crystal	symmetry	system	experimental value	theory	remark	result
SrTaNO2	P4mm	-	SrTaNO2 (alloy, I4/mcm): static permittivity 80 (film, capacitance)	GGA-PBEsol	doubtful	static dielectric constant κ 51.8
CdHgSeTe	R3m	-	-	Stillinger-Weber (force field)	-	volume per atom 30.7 Å^3/atom
Mg2ZnCdSe4	Cm	-	-	DFT-LDA	-	E_f -0.91 eV/atom
Ga2Al2PN3	P3m1	-	-	GGA-PBEsol	-	lowest optical phonon frequency at Γ (imaginary shown as negative) 88.55 1/cm
Au2CdSiSe4	I-42m	-	-	HSEsol	-	calculated VBM–CBM gap 0.39 eV
NiCu3In2	P-3m1	-	-	MACE-MPA-0 (machine-learned potential)	-	G_Hill 20.12 GPa; polycrystalline Young's modulus (Hill) 57.03 GPa; C11 183.9 GPa; C12 94.05 GPa; C13 73.36 GPa; C33 182.2 GPa
SrHfPd2Al	I-4m2	-	-	rVV10	-	E_f -0.58 eV/atom
Ag2ZnSiSSe3	Cm	-0.8% biaxial strain in the (100) plane	-	DFT-LDA	-	calculated lowest direct band-gap energy E_dir 0.509 eV
Sr2RuZnO6	C2/m	-	-	GGA-PBEsol	-	K0 147 GPa
NaK2AgO2	I4/mmm	-	-	r2SCAN meta-GGA	-	volume per atom 21.2 Å^3/atom
WZ indium monoarsenide	-	(0001)-plane biaxial strain: -4.5%	unstrained InAs (cubic, F-43m): density 5.67 g/cm³ (298 K); unstrained InAs (wurtzite, P63mc): a = 4.274 Å	r2SCAN meta-GGA	-	length of lattice vector a 4.117 Å; cell parameter along the c axis 7.264 Å; D_calc 5.909 g cm⁻³; average nearest-neighbor distance ⟨dNN⟩ 2.580 Å; shortest In–X distance (X in the first shell) 2.580 Å; longest center-to-vertex distance in the In coordination polyhedron 2.629 Å
CoAuIn4	P4/mmm	-	-	r2SCAN meta-GGA	-	D_calc 9.249 g cm⁻³; average nearest-neighbor distance ⟨dNN⟩ 2.698 Å; length of lattice vector a 4.423 Å; cell parameter along the c axis 6.563 Å; ⟨dNN⟩ (Co site, 8-fold coordination) 2.668 Å
BeO2	Pa-3	-	-	AM05	-	calculated VBM–CBM gap 4.03 eV
Na2SiSeO6	R3	-	-	HSE06+BSE	-	exciton binding energy (lowest direct state) 1.800 eV; E_opt (first bright exciton) 4.020 eV; n_BSE(589 nm) 1.829
Y2In3Ga3As8	P3m1	-	-	mTASK	-	directional harmonic mean hole mass ⟨1/mh*⟩⁻¹ 0.228 m0
Ag2CdSiSe3Te	Cm	-	-	GGA-PBEsol	-	volume per atom 26.2 Å^3/atom